DFT results

## TaTi₂ZrN₄ (R3m)
rSCAN results
density of electronic states g(E) within roughly 0.2 eV on either side of the Fermi level: 0.391 states/eV per atom

## La₂Na₂SeS₃ (Cm)
PBEsol+D3(BJ) results
formation energy from the elements: -2.0 eV atom⁻¹

## Hf3SnH (Pm-3m)
MACE-MPA-0 (machine-learned potential) results
bulk modulus B_0: 146 GPa

## α-CaF₂
PBEsol results
polycrystalline longitudinal elastic wave velocity v_l: 6.654 km s⁻¹
polycrystalline transverse sound velocity: 3.602 km s⁻¹
Debye temperature from elastic constants: 504.9 K
measured: longitudinal speed of sound = 6.696 km/s (273.1 K, Hill average of single-crystal constants), transverse speed of sound = 3.664 km/s (fluorite, 298 K, Hill average of single-crystal constants, pulse ultrasonic), Debye temperature = 514 K (single crystal, from elastic constants, low-temperature single-crystal elastic constants)

## PtRu₂ (R32)
rMS-RPBEl results
volume per atom: 14 Å³ per atom

## HfCd₂O₄ (C2/m)
PBEsol results
remark: without LO-TO splitting
highest Γ-point phonon frequency: 665 cm-1

## Al₃BN₂Sb₂ (P3m1)
optB86b-vdW results
volume per atom: 16 Å³ per atom

## Na₅F₄Br (I4/m)
HSE06 results
volume per atom: 16 Å³ per atom

## Mg3GeN (Pm-3m)
r²SCAN results
formation energy from the elements: -0.5 eV atom⁻¹

## Y2LiSb4 (P-4m2)
PET-OMAD-S (machine-learned potential) results
VRH shear modulus G: 30.08 GPa
polycrystalline Young's modulus (Hill): 76.65 GPa
elastic constant C11: 110.1 GPa
elastic constant C12: 46.44 GPa
elastic constant C13: 40.00 GPa
elastic constant C33: 61.57 GPa

## CeNiAs (P63/mmc)
PBEsol+U results
magnetic moment: 0.3 Bohr magnetons per atom

## Bi₂SrBaO₂Se₃ (Cm)
SevenNet-l3i5 (machine-learned potential) results
volume per atom: 26 Å³ per atom

## Sc4InAl (P-6m2)
RPA@r2SCAN results
formation energy from the elements: -0.4 eV atom⁻¹

## AlYLaAg (F4̄3m)
PBEsol results
volume per atom: 25 Å³ per atom

## PdLaGe (P6₃/mmc)
MS1 results
calculated band gap: 0.0 eV

## TaTi₃C (Pm3̄m)
N12 results
remark: without LO-TO splitting
highest Γ-point phonon frequency: 632 cm-1

## YScN₂ (Pmmn)
r²SCAN results
formation energy from the elements: -2.1 eV atom⁻¹

## Cs2SrMg2S4 (C2/m), +0.8% biaxial strain in the (001) plane
PBEsol results
minimum optical phonon frequency ω_min at the Γ point (imaginary modes negative): 38.10 cm-1

## MoWTeSe₃ (Pm)
rVV10 results
formation energy from the elements: -0.4 eV atom⁻¹

## ordered Sn₀.₂₅Si₀.₇₅ (P3m1), fixed GeSi₃ cell
HSE06 results
calculated band gap: 0.0 eV

## tetragonal MoBaO₄
HSE06 results
calculated band gap: 5.7 eV
measured: optical gap = 4.5 eV (scheelite, powder, ball-milled 5 h at 500 rpm, crystallite size 24 nm, UV-Vis absorption)

## CaNiGeSi2 (I4mm)
MS2 results
density of electronic states g(E) within roughly 0.2 eV on either side of the Fermi level: 0.279 states/eV per atom

## FrAgF5 (C2/m), -1% biaxial strain in the (010) plane
r²SCAN results
volume per atom: 18 Å³ per atom

## GaScLi₂Se₄ (I4̄)
r²SCAN results
volume per atom: 25 Å³ per atom